1. C11H8IN3O2 (P-1, No. 2): r²SCAN+rVV10 volume per atom 11.3 A^3/atom
2. RaInP (Pnma, No. 62): r²SCAN+rVV10 volume per atom 31.7 A^3/atom
3. CrB-type NdGa: DFT (r2SCAN) volume per atom 26.4 A^3/atom; vs lab value: volume 26.04 Å³/atom (diffraction)
4. K4AmO4 (C2/m, No. 12): DFT (r2SCAN) volume per atom 19.6 A^3/atom
5. Y4In (C2/m, No. 12): DFT (r2SCAN) volume per atom 30.0 A^3/atom
6. TcOF3 (P212121, No. 19): DFT (r2SCAN) volume per atom 12.2 A^3/atom
7. Na2LiCeF8 (P2/m): DFT (r2SCAN) volume per atom 13.0 A^3/atom
8. Ca2MgN (R-3m, No. 166): DFT (r2SCAN) volume per atom 24.0 A^3/atom
9. KIrHCl6 (P1, No. 1): r²SCAN+rVV10 volume per atom 24.2 A^3/atom
10. VNi4Pt4 (P1, No. 1): DFT (r2SCAN) volume per atom 13.1 A^3/atom
11. LiY4AgO8 (Cmmm, No. 65): DFT (r2SCAN) volume per atom 12.5 A^3/atom
12. BaBi3 (C2/m, No. 12): r²SCAN+rVV10 volume per atom 37.2 A^3/atom
13. Sc2RuSi2 (C2/m, No. 12): DFT (r2SCAN) volume per atom 17.1 A^3/atom
14. La2Ni3Sb4 (P-4m2, No. 115): DFT (r2SCAN) volume per atom 22.5 A^3/atom
15. CaAl2SiO6 (P21/c, No. 14): DFT (r2SCAN) volume per atom 10.6 A^3/atom
16. MnGaB (Cmmm, No. 65): DFT (r2SCAN) volume per atom 11.7 A^3/atom
17. LaCrRuP2 (I-4m2): DFT (r2SCAN) volume per atom 17.8 A^3/atom
18. Ba2CmWO6 (C2/m, No. 12): r²SCAN+U volume per atom 15.5 A^3/atom
19. Al2SnTe (I-42d, No. 122): r²SCAN+rVV10 volume per atom 30.0 A^3/atom
20. CsHg2Cl4 (P-1, No. 2): r²SCAN+rVV10 volume per atom 30.3 A^3/atom
21. Rb2KCuF6 (Fm-3m, No. 225): DFT (r2SCAN) volume per atom 16.8 A^3/atom
22. FePdPt6 (P4/mmm): DFT (r2SCAN) volume per atom 14.9 A^3/atom
23. C15 PuRu2: DFT (r2SCAN) volume per atom 17.8 A^3/atom; vs lab value: volume 17.38 Å³/atom (diffraction)
24. La4RhIrTe2 (P2/m, No. 10): r²SCAN+rVV10 volume per atom 29.9 A^3/atom
25. K3Bi5Cu2S10 (Pnnm, No. 58): r²SCAN+rVV10 volume per atom 25.1 A^3/atom; vs lab value: volume 25.30 Å³/atom (diffraction)
26. NiSnAs (Pmn21, No. 31): DFT (r2SCAN) volume per atom 18.3 A^3/atom
27. Nb6GaSb (Pm-3, No. 200): DFT (r2SCAN) volume per atom 17.9 A^3/atom
28. MnHf5N6 (C2/m, No. 12): DFT (r2SCAN) volume per atom 11.5 A^3/atom
29. In13Sn3 (Amm2, No. 38): DFT (r2SCAN) volume per atom 26.8 A^3/atom
30. Sc6CrRu5 (Cmmm): DFT (r2SCAN) volume per atom 16.7 A^3/atom
31. Sr2RuNbO6 (P4/mmm): DFT (r2SCAN) volume per atom 12.7 A^3/atom
32. LaNi4P2 (P42/mnm): DFT (r2SCAN) volume per atom 13.7 A^3/atom